{"formula": "Pr2O2S (praseodymium oxysulfide)", "sg": "I4/mmm", "xc": "r2SCAN+rVV10", "r2SCAN phonon thermal conductivity in the a direction at room temperature from Boltzmann transport theory [W/(m K)]": 8.74, "component of the lattice thermal conductivity tensor along b at room temperature (DFT-r2SCAN, BTE) [W/(m K)]": 8.74, "κph ∥ c (300 K, BTE, r2SCAN) [W/(m K)]": 2.97, "phonon mean free path at which the normalized cumulative κL reaches 0.5 (BTE with r2SCAN, T = 300 K) [nm]": 8.3, "isotropic average of the lattice thermal conductivity tensor at room temperature without isotopic disorder (phonon Boltzmann equation, r2SCAN meta-GGA) [W/(m K)]": 6.83, "relative weight of four-phonon processes in the scattering of heat-conducting phonons at room temperature (r2SCAN Boltzmann transport) [%]": 11.0}
{"formula": "TiHgCu2Se4", "sg": "P-42m", "case": "temperature: 600, bands: hse06, carriers: holes, doping: 19", "xc": "AMSET without the carriers' screening of phonons (r2SCAN's bands fitted to HSE06's, with spin-orbit coupling)", "AMSET thermopower at 600 K for 10¹⁹ cm⁻³ hole doping [μV/K]": 442, "p-type PF_max (AMSET, 600 K) [μW/(cm K²)]": 14.6, "AMSET best-axis power factor S²σ at optimal hole doping at 600 K [μW/(cm K²)]": 15.2, "AMSET peak σS² along the most favorable axis divided by σS² along the least favorable axis at equal p-type doping and 600 K": 1.1, "peak p-type ZT at 600 K with an assumed lattice thermal conductivity": 0.58}
{"formula": "2H-chromium disulfide", "xc": "HSE06+D3", "calculated energy band gap [eV]": 1.02}
{"formula": "Ti2NbO3", "sg": "P-62m", "xc": "r2SCAN+U", "mean atomic volume [A^3/atom]": 11.0}
{"formula": "GeS2 (germanium disulfide)", "sg": "P-4m2", "experiment": "GeS2 (phase not stated): density = 2.94 g/cm³ (287 K), cohesive energy = 3.63 eV per atom (heats of formation)", "xc": "r2SCAN+rVV10", "density ρ [g/cc]": 3.36, "cohesive energy (E_coh) [eV/atom]": 3.77}
{"formula": "LiMo2N3", "sg": "P63/mcm", "xc": "DFT-r2SCAN", "mean atomic volume [A^3/atom]": 9.4}
{"formula": "Au2PdSi2Se6", "sg": "Pbam", "case": "temperature: 300", "xc": "r2SCAN+rVV10", "κL along the highest-κ direction at room temperature (r2SCAN, BTE) [W/(m K)]": 3.55, "isotropic average of the lattice thermal conductivity tensor at room temperature without isotopic disorder (phonon Boltzmann equation, r2SCAN meta-GGA) [W/(m K)]": 2.13, "relative weight of four-phonon processes in the scattering of heat-conducting phonons at room temperature (r2SCAN Boltzmann transport) [%]": 16.4, "phonon mean free path at which the normalized cumulative κL reaches 0.5 (BTE with r2SCAN, T = 300 K) [nm]": 18.5, "r2SCAN phonon thermal conductivity in the a direction at room temperature from Boltzmann transport theory [W/(m K)]": 0.81, "component of the lattice thermal conductivity tensor along b at room temperature (DFT-r2SCAN, BTE) [W/(m K)]": 1.83}
{"formula": "Hg2GeTe4", "sg": "Pc", "experiment": "Hg2GeTe4 (I-4): band gap = 0.4 eV (polycrystal, Goldsmid-Sharp estimate from the measured Seebeck maximum)", "xc": "G0W0 with spin-orbit coupling", "calculated energy band gap [eV]": 0.68}
{"formula": "Ga3In2SmO9", "sg": "P6_3cm", "xc": "DFT-r2SCAN", "remark": "4f moments left out", "net spin moment [Bohr magnetons per atom]": 0.00}
{"formula": "Pd3NaH4", "sg": "Pbam", "xc": "DFT-r2SCAN", "mean atomic volume [A^3/atom]": 9.7}
{"formula": "Ga8Rh", "sg": "C2/m", "xc": "DFT-r2SCAN", "mean atomic volume [A^3/atom]": 17.1}
{"formula": "LiCa3Mg5P5S", "sg": "P3m1", "xc": "DFT-HSE06", "formation energy per atom [eV/atom]": -1.19}
{"formula": "(011) ZrHfO surface", "sg": "P2_1/c", "xc": "DFT-r2SCAN", "work function Φ [eV]": 2.75}
{"formula": "GaRbSb4", "sg": "Pnma", "case": "temperature: 300, bands: hse06, carriers: holes, doping: 19", "xc": "strained cells' levels (r2SCAN, without spin-orbit coupling)", "deformation potential E_def of the valence band [eV]": 2.2}
{"formula": "NiBaO2", "sg": "Cmcm", "xc": "r2SCAN+U", "formation energy per atom [eV/atom]": -2.01}
{"formula": "P4S6 (tetraphosphorus hexasulfide)", "sg": "F-43m", "xc": "r2SCAN+rVV10", "modulus of rigidity [GPa]": 7, "modulus of elasticity [GPa]": 18}
{"formula": "In2IF2", "sg": "I4/mmm", "xc": "r2SCAN+rVV10", "incompressibility [GPa]": 41}
{"formula": "Y4Ba4K8Se11SI3Br", "sg": "Pm", "xc": "DFT-r2SCAN", "formation energy per atom [eV/atom]": -2.01}
{"formula": "zinc-blende MgSe", "sg": "F-43m", "case": "temperature: 300", "xc": "r2SCAN+rVV10", "κL along the highest-κ direction at room temperature (r2SCAN, BTE) [W/(m K)]": 25.37, "isotropic average of the lattice thermal conductivity tensor at room temperature without isotopic disorder (phonon Boltzmann equation, r2SCAN meta-GGA) [W/(m K)]": 27.91, "relative weight of four-phonon processes in the scattering of heat-conducting phonons at room temperature (r2SCAN Boltzmann transport) [%]": 16.4, "phonon mean free path at which the normalized cumulative κL reaches 0.5 (BTE with r2SCAN, T = 300 K) [nm]": 84.4, "r2SCAN phonon thermal conductivity in the a direction at room temperature from Boltzmann transport theory [W/(m K)]": 25.37, "component of the lattice thermal conductivity tensor along b at room temperature (DFT-r2SCAN, BTE) [W/(m K)]": 25.37}
{"formula": "CrKr2F10", "sg": "R-3m", "xc": "r2SCAN+rVV10", "mean atomic volume [A^3/atom]": 17.1}
{"formula": "NbMnTe", "sg": "F-43m", "xc": "r2SCAN+rVV10", "net spin moment [Bohr magnetons per atom]": 0.00}
{"formula": "KCrF3 (potassium chromium trifluoride)", "sg": "Pnma", "xc": "DFT-HSE06", "calculated energy band gap [eV]": 3.67}
{"formula": "orthorhombic dicalcium stannide", "case": "temperature: 600, bands: hse06, carriers: electrons, doping: 19", "xc": "AMSET without the carriers' screening of phonons (r2SCAN's bands fitted to HSE06's, with spin-orbit coupling)", "n-type carrier mobility at 600 K computed with AMSET [cm² V⁻¹ s⁻¹]": 52, "electron mobility μe at 600 K along the second-highest-mobility axis (AMSET) [cm² V⁻¹ s⁻¹]": 45, "relative contribution of polar optical phonons to electron scattering in the pure crystal at 600 K [%]": 93, "electron POP scattering rate at 600 K (undoped crystal) [per ps]": 85.5, "electron mobility at n = 10¹⁹ cm⁻³ and 600 K (AMSET) [cm² V⁻¹ s⁻¹]": 48, "electrical conductivity σ calculated with AMSET for 10¹⁹ cm⁻³ electron doping at 600 K [S/cm]": 77}
{"formula": "SnSr3BaSeS4", "sg": "P1", "xc": "at 0 K, r2SCAN+rVV10", "maximum rij^S [pm/V]": 29.58, "n³r^S in the optimum orientation [pm/V]": 372.3, "maximum ratio of clamped n³r to the dielectric constant in the field direction [pm/V]": 21.59}